Calculated properties

At the PBEsol level, Zn3CdHg2S6 (P1) shows a K$_{0}$ of 69 GPa. According to HSE12, GaAlO$_{3}$ (Cmc2$_{1}$) has a calculated min. direct gap of 5.493 eV and a median optical excitation energy of 13.76 eV. As measured, GaAlO3 (alloy, R-3c) has a band gap of 6.45 eV (film, XPS energy-loss onset). According to r2SCAN, CsZn4Bi2As (P4/mmm, #123) (remark: doubtful: the cell is unstable against strain in DFT) has a K$_{0}$ of 29 GPa. At the MACE-MPA-0 (machine-learned potential) level, YLuLa$_{2}$O$_{6}$ (P$\bar{3}$m1) shows a V/N of 17.1 Å^3/atom. At the r2SCAN level, a two-dimensional (2D) nanosheet of TiCl$_{3}$ (+1% uniaxial strain along a shortest lattice vector) shows an E$_{vac}$ − E$_{VBM}$ of 5.36 eV. At the r2SCAN level, YCu$_{3}$B$_{2}$ (P6/mmm) shows a single-crystal elastic constant C33 of 200.6 GPa, a single-crystal elastic constant C44 of 104.7 GPa, a ν$_{VRH}$ of 0.290, a longitudinal acoustic velocity (polycrystalline average) of 6.130 km s⁻¹, a transverse wave speed c$_{T}$ in a polycrystalline solid of 3.335 km s⁻¹ and a Θ$_{D}$ (elastic) of 484.6 K. According to PBEsol, Ge$_{4}$SiC (P3m1) has a ΔH$_{f}$ of 0.42 eV atom⁻¹. According to HSE06, ordered GaSe$_{0.5}$S$_{0.5}$ (P2/m) (-0.5% uniaxial strain along [010]) has a calculated min. direct gap of 2.597 eV. At the HSE06+D3 level, C$_{6}$H$_{3}$I$_{3}$ (P2$_{1}$2$_{1}$2$_{1}$) (at 6 GPa) shows a V/N of 14.4 Å^3/atom. As measured, C6H3I3 (P212121) at ambient pressure has a volume of 18.62 Å³/atom (161 K, diffraction). According to r2SCAN, K2TeI6 (I4/m) (on the lattice of K2TeAt6) has a m$_{h}$* (harmonic average over directions) of 0.899 m_0. At the rev-vdW-DF2 level, ZrMoSnSe$_{6}$ (P3m1) shows a mass density of 6.069 g/cc, a mean nearest-neighbour distance of 2.661 Å, a lattice parameter a of 3.673 Å, a length of lattice vector c of 18.26 Å and a ⟨d⟩ from the Mo site to its 6 NNs of 2.609 Å. According to HLE16, KAuSe$_{2}$O$_{8}$ (P$\bar{1}$) (on the lattice of KAuS2O8) (remark: doubtful) has an effective mass of electrons of 4.36 m_0. At the WC level, WGaF$_{6}$ (F$\bar{4}$3m) shows a calculated E$_{g}$ of 0.00 eV. At the r2SCAN-L level, ordered Sc$_{2}$Si$_{0.5}$Ge$_{0.5}$S (P2/m) shows a V/N of 19.2 Å^3/atom. At the HSE06 level, ordered Cd$_{0.8}$Hg$_{0.2}$S (R$\bar{3}$m) (on the lattice of Pb4HgS5) shows a calculated E$_{g}$ of 0.48 eV. According to HSE06, CuBSSe (Cc) (-0.8% biaxial strain in the (100) plane) has an energy at which optical absorption first reaches 10 per micrometre of 3.825 eV, a R(589 nm) of 22.01 %, an index of refraction at 589 nm of 2.768, a 589 nm extinction coefficient of 0.000, an index of refraction at 193 nm of 2.344 and a 193 nm extinction coefficient of 1.822. At the LDA level, ordered Zr$_{0.5}$Ti$_{0.5}$S$_{2}$ (C2/m) (remark: doubtful: it includes the strain energy of another functional's geometry) shows a ΔH$_{f}$ of -1.55 eV atom⁻¹. At the MS-B86bl level, La$_{2}$MnCuSi$_{4}$ (Amm2) (remark: doubtful: it includes the strain energy of another functional's geometry) shows a ΔH$_{f}$ of -0.53 eV atom⁻¹. At the r2SCAN level, Yb$_{2}$AgAuIn$_{4}$ (Amm2) (-3% uniaxial strain along [010]) shows a lattice parameter a of 7.656 Å, a b-axis lattice constant of 4.463 Å, a length of lattice vector c of 10.88 Å, a mass density of 9.922 g/cc, a mean nearest-neighbour distance of 2.904 Å and a smallest first-neighbour distance of silver of 2.828 Å. According to optB88-vdW, ZrTaSnTe$_{6}$ (Cm) has a ΔH$_{f}$ of -0.45 eV atom⁻¹. At the PBEsol level, ordered Hf$_{0.75}$Zr$_{0.25}$PdGe (Cm) (-0.5% uniaxial strain along [100]) shows a near-Fermi-level density of states (DOS, window half-width ≈ 0.4 eV) of 0.271 states/eV per atom, an E$_{strained}$ − E$_{unstrained}$ of 0.237 meV/atom and a uniaxial tensile stress (negative in compression) of -0.852 GPa. According to HSE06, Cr2InTaO6 (R3) (remark: doubtful: this method may have relaxed the cell to another structure than the given one) has a calculated E$_{g}$ of 0.83 eV. At the r2SCAN level, NbPd2Au (R-3m) (on the lattice of VPd2Au) shows a K$_{0}$ of 248 GPa. According to PBEsol, Ca$_{4}$Ag$_{4}$Bi$_{3}$Sb (I4mm) has a K$_{0}$ of 49 GPa. At the GLLB-SC level, TaCl$_{4}$ (C2/m) shows a calculated min. direct gap of 2.083 eV. According to MACE-MPA-0 (machine-learned potential), Co$_{5}$Ni$_{3}$ (I$\bar{4}$m2) has a G$_{Hill}$ of 116.1 GPa, a Young's modulus (Voigt–Reuss–Hill average) of 296.1 GPa, a single-crystal elastic constant C11 of 323.1 GPa, a single-crystal elastic constant C12 of 162.1 GPa, a single-crystal elastic constant C13 of 169.6 GPa and a single-crystal elastic constant C33 of 328.9 GPa. According to r2SCAN, BaLa$_{2}$MgS$_{5}$ (I4/mcm) (+2% uniaxial strain along [110]) has a calculated E$_{g}$ of 1.86 eV. According to r2SCAN+D3(BJ), V$_{2}$TiReS$_{8}$ (Pmm2) (Pmm2 order with 57% unlike pairs) has a near-Fermi-level density of states (DOS, window half-width ≈ 0.4 eV) of 0.197 states/eV per atom, a spin polarization P close to the Fermi level of 49.94 % and a largest on-site spin moment of 0.897 μ_B. According to LDA, ordered In$_{0.875}$Ga$_{0.125}$As$_{0.625}$Sb$_{0.375}$ (R3m) (remark: doubtful: it includes the strain energy of another functional's geometry) has a ΔH$_{f}$ of -0.14 eV atom⁻¹. According to r2SCAN+D3(BJ), CS$_{2}$ (P4$_{2}$/mnm) has a V/N of 27.0 Å^3/atom. At the PBEsol level, Sr2Ta2O7 (Cmc21) (-1.5% uniaxial strain along [010]) shows a V/N of 13.8 Å^3/atom. As measured, unstrained Sr2Ta2O7 (Cmc21) has a volume of 13.84 Å³/atom (diffraction). At the r2SCAN level, Rh$_{2}$NiAl$_{4}$ (R$\bar{3}$m) (-1.5% biaxial strain in the (0001) plane) shows a near-Fermi-level density of states (DOS, window half-width ≈ 0.2 eV) of 0.253 states/eV per atom, an E$_{strained}$ − E$_{unstrained}$ of 6.296 meV/atom and an average in-plane stress (tensile positive) of -4.857 GPa.